Computed values

Crystal	Space group	System	experiment	Functional	Remark	Result
monoclinic TiTaSe$_4$	C2/m, no. 12	-	-	GGA-PBEsol	-	formation energy -0.74 eV/atom
tetragonal Sc$_2$FeAg (110) surface	P4/mmm, no. 123	slab thickness = 6.6 Å	-	LDA	doubtful	work function 4.06 eV
BaIr$_4$In$_6$	-	(001) film, ~10 Å thick, indexed on the ordered crystal's axes, outermost In replaced by Ga	-	mBEEF	-	density of states within about 0.2 eV of the Fermi level 0.641 states/eV per atom
ZrAsS	Immm	(100) surface, 8.9 Å film	-	PET-MAD-S 1.6 (machine-learned potential)	-	surface energy 1.33 J/m2
cubic TiVFeCo (110) surface	F$\bar{4}$3m, no. 216	slab thickness = 8.2 Å	-	GGA-PBEsol	-	surface energy 2.33 J/m2
kagome-staircase Ni$_3$V$_2$O$_8$	-	-	ordered moment 2.28 μB (single crystal, for Ni, 0.1 K, single-crystal neutron diffraction)	mBJ	-	largest spin moment on one atom 1.761 μB
monoclinic In$_5$Al$_3$As$_2$Sb$_6$	Pm, no. 6	Te$_\text{Sb}$ center (site 1 of 6), 1 out of 12	-	GGA-PBEsol	doubtful	substitution energy -0.02 eV
HfTa2Ge2	P4/mbm	Sb substituting for Ge, 1 in 12	-	mBEEF	doubtful: it includes the strain energy of another functional's geometry	substitution energy 1.58 eV
rhombohedral BaSrBiSbO$_6$	R3, no. 146	-	-	HISS	-	calculated widest gap near the Fermi level 3.635 eV; calculated gap between filled and empty levels 3.635 eV
rhombohedral NaLa$_2$FeO$_6$	R$\bar{3}$, no. 148	Sr$_\text{La}$ center, 1 out of 6	-	GGA-PBEsol	-	net spin moment of the cell 10 μB; largest spin moment on one atom 2.252 μB
hexagonal V$_2$SiN$_2$S$_2$ (11$\bar{2}$0) surface	P$\bar{6}$m2, no. 187	slab thickness = 4.5 Å	-	LDA	-	work function 5.94 eV
rhombohedral Hf$_7$Nb$_{12}$Mo$_2$W$_7$C$_{21}$	R3, no. 146	dopants on mutually distant sites	-	LDA	-	density of states within about 0.4 eV of the Fermi level 0.338 states/eV per atom
monoclinic Ba$_2$SrB$_2$O$_6$	C2/m, no. 12	Ba$_\text{i}$ (q = 0) center, calculated in a cell of 33 atoms	-	RS-DDH	-	calculated widest gap near the Fermi level 4.309 eV; calculated gap between filled and empty levels 4.309 eV
tetragonal Ba$_3$In$_2$O$_6$	I4/mmm, no. 139	-	band gap 2.8 eV (tetragonal, powder)	HSE06	-	calculated widest gap near the Fermi level 2.145 eV; calculated gap between filled and empty levels 2.145 eV
Hf2S	P-3m1	Zr substituting for Hf, 1 in 18	-	TM	-	density of states within about 0.4 eV of the Fermi level 0.312 states/eV per atom
TaNb11	Immm	(001) surface, 4.9 Å film	-	r²SCAN	-	work function 3.53 eV
orthorhombic KLiCu$_2$Cl$_4$ (001) surface	I222, no. 23	slab thickness = 8.0 Å	-	r²SCAN	-	surface energy 0.13 J/m2
Ba2CaWO6	Fm-3m	(110) surface, 8.9 Å film	-	r2SCAN+rVV10	-	electron affinity 2.72 eV
YScAgCu	P4mm	Cd substituting for Cu, 1 in 8	-	BEEF-vdW	-	density of states within about 0.4 eV of the Fermi level 0.959 states/eV per atom
trigonal Zr$_2$NiAu$_3$Al$_2$	P3m1, no. 156	Ti$_\text{Zr}$ center (next to 6 Al, 7 Au and 1 Ni), 12.5% Ti substitution	-	HSE06	-	density of states within about 0.4 eV of the Fermi level 0.358 states/eV per atom
SrAg2GeSi	I4mm	(100) surface, 6.6 Å film	-	vdW-DF2	-	density of states within about 0.2 eV of the Fermi level 0.430 states/eV per atom
monoclinic ordered LaP$_{0.8}$Sb$_{0.2}$	C2/m, no. 12	V$_\text{La}$ (q = 0) center (next to 5 P and 1 Sb), 30-atom host supercell, chemical potentials taken from the elemental phases	-	r2SCAN+SOC	doubtful: it includes the strain energy of another functional's geometry	formation energy 7.24 eV
monoclinic ZrS$_3$	P2$_1$/m, no. 11	-	optical gap 2.08 eV (ZrSe3 type, single crystal, indirect exciton gap, E perpendicular to b, optical absorption)	r²SCAN	-	calculated widest gap near the Fermi level 1.486 eV; calculated gap between filled and empty levels 1.486 eV
rhombohedral MnSe	R$\bar{3}$m, no. 166	Se$_\text{Mn}$ (q = 0) center (7-fold site), calculated in a cell of 24 atoms	-	r²SCAN	not the ground state	density of states within about 0.4 eV of the Fermi level 0.408 states/eV per atom; spin polarisation near the Fermi level 18.40 %; net spin moment of the cell 48.54 μB; largest spin moment on one atom 4.310 μB
rhombohedral NaTi$_2$TaO$_6$	R$\bar{3}$, no. 148	-	-	r²SCAN	-	density of states within about 0.4 eV of the Fermi level 0.487 states/eV per atom
orthorhombic BaTeI (010) surface	Immm, no. 71	slab thickness = 16.2 Å	-	HSE12	-	calculated smallest direct gap 2.175 eV
Mo2CrPtN	P4/mmm	neutral Cr vacancy, 30-atom cell	-	r2SCAN+rVV10	doubtful	density of states within about 0.4 eV of the Fermi level 0.735 states/eV per atom; spin polarisation near the Fermi level -2.95 %; net spin moment of the cell 3.975 μB; largest spin moment on one atom 2.358 μB
monoclinic CdHg$_3$Sn$_2$Si$_2$P$_8$	C2, no. 5	-	-	PET-MAD-S 1.6 (machine-learned potential)	-	shear modulus (Hill average) 31.85 GPa; Young's modulus (Hill average) 82.56 GPa; highest zone-centre vibration of the computed cell 499.4 cm⁻¹; energy of mixing from Hg2SnSiP4 and Cd2SnSiP4 in the Ama2 structure 0.157 meV/atom; Poisson's ratio (Hill average) 0.296; longitudinal speed of sound in a polycrystal 4.436 km/s
triclinic CaTiPbO$_5$	P$\bar{1}$, no. 2	-	-	MACE-MPA-0+D3(BJ) (machine-learned potential)	-	volume 12.9 Å³/atom
rhombohedral Ga$_4$Al$_3$Sb$_7$	R3, no. 146	V$_\text{Sb}$ (q = 0) center (next to 2 Al and 2 Ga), 28-atom host supercell, chemical potentials taken from the elemental phases	-	r²SCAN	-	formation energy 3.67 eV
tetragonal CaIn$_2$Ga$_2$ (100) surface	I4/mmm, no. 139	slab thickness = 6.8 Å	-	HISS	-	work function 4.27 eV
tetragonal Sr$_2$TaNb$_4$O$_9$	P4/mmm, no. 123	C$_\text{O}$ center (next to 2 Ta), 1 out of 18	-	HSE06	doubtful: it includes the strain energy of another functional's geometry	substitution energy 5.17 eV